First-principles data

Calculations on SnSi3C2Ge2 (space group P3m1, No. 156) with PBEsol+D3 yield an atomic volume of 16.7 A^3/atom. With DFT (PBEsol), we obtain for rutile (titanium dioxide) (+1.2% biaxial strain in the (001) plane) an atomic volume of 10.5 A^3/atom. In the lab, unstrained TiO2 (P42/mnm) shows a volume of 10.41 Å³/atom (diffraction). With MS2, we obtain for V2NbW2C5 (space group R-3m, No. 166) (at 10 GPa) an atomic volume of 9.7 A^3/atom. Calculations on Mg2PBr (space group R3m, No. 160) (-2% biaxial strain in the (11-20) plane) with DFT (PBE) yield an atomic volume of 27.6 A^3/atom. With AM05, we obtain for ZrSiC2 (space group R3m, No. 160) an atomic volume of 13.1 A^3/atom. Calculations on Na4Mn4PAs3 (space group Pmm2) with DFT (PBEsol) yield an atomic volume of 17.2 A^3/atom. With DFT (PBE), we obtain for TiSiN (space group I-4m2) an atomic volume of 11.4 A^3/atom. With DFT (PBE), we obtain for Cu2NbSbO6 (space group R-3, No. 148) an atomic volume of 11.3 A^3/atom.